Q: What does N12 give for Pt_Ta (site 1 of 2) in 4Hb-tantalum disulfide (1 in every 12 substituted) (remark: doubtful: it includes the strain energy of another functional's geometry)?
A: The substitution energy is 3.13 eV.

Q: What does r2SCAN meta-GGA give for the (11-20) surface of Mg2YPd4Al (space group R-3m) (9.0 Å film)?
A: The surface energy is 1.16 J/m².

Task: estimate the HSE06 hybrid DFT result for Hf_Ti (site 1 of 2) in Ti3V2CrC6 (space group C2/m) (1 in every 6 substituted) (remark: doubtful: the cell isn't fully relaxed).
Answer: substitution energy -1.31 eV

Q: What does HISS give for Mn substituting for V (12-fold site) in LaVOSe2 (space group C2/m) (1 in 6)?
A: The net spin moment of the cell is 14.49 μB and the largest spin moment on one atom is 3.949 μB.

Task: estimate the r2SCAN+rVV10 result for the RhCo2Pt (100) surface (space group I-4m2) (3.7-Å-thick slab).
Answer: density of states within about 0.2 eV of the Fermi level 0.710 states/eV per atom, spin polarisation near the Fermi level -49.53 % and largest spin moment on one atom 2.217 μB

Task: estimate the r2SCAN meta-GGA result for InGaBSb3 (space group Imm2).
Answer: volume 26.9 Å³ per atom

Task: estimate the GGA-PBEsol result for CrAg3S4 (space group Fmm2).
Answer: volume 20.8 Å³ per atom

Q: What does AM05 give for neutral v_Pd (site 1 of 5) in HfPd14Ag (space group P4/mmm) (32-atom supercell, referenced to the pure elements) (remark: doubtful: it includes the strain energy of another functional's geometry)?
A: The formation energy is 2.01 eV.

Q: What does r2SCAN meta-GGA give for Ba2N2F (space group C2/c)?
A: The formation energy is -1.74 eV per atom.

Task: estimate the HSE06 hybrid DFT result for neutral Mo_Ta (next to 1 Mo, 2 Ta and 5 W) in Ta2W4Mo (space group Cm) (28-atom supercell, referenced to the pure elements) (remark: doubtful: it includes the strain energy of another functional's geometry).
Answer: formation energy 0.05 eV

Task: estimate the HSE06 hybrid DFT result for the AuCu3Sn2Bi2 (11-20) surface (space group P3m1) (10.7-Å-thick slab).
Answer: calculated band gap 0.00 eV

Task: estimate the TM result for neutral Sc_Au in ScAu4Zn3 (space group P4/mmm) (32-atom supercell, referenced to the pure elements) (remark: doubtful: it includes the strain energy of another functional's geometry).
Answer: formation energy 0.05 eV

Q: What does HISS give for the (11-20) surface of LiAgC2 (space group P-6m2) (9.4 Å film)?
A: The electron affinity is 4.05 eV.

Q: What does HSE06 hybrid DFT give for Cd_As in Cu3AsS4 (space group Pmn21) (1 in every 4 substituted)?
A: The calculated widest gap near the Fermi level is 0.793 eV and the calculated gap between filled and empty levels is 0.000 eV.
As measured, undoped Cu3AsS4 (Pmn21) has a band gap of 1.24 eV.

Q: What does SOGGA11 give for Ca2HfO4 (space group Pbam)?
A: The formation energy is -2.83 eV per atom.

Q: What does SevenNet-0+D3(BJ) (machine-learned potential) give for Hg substituting for Ga (site 3 of 5) in In3Ga5TeSe7 (space group P3m1) (1 in 15)?
A: The substitution energy is 0.77 eV.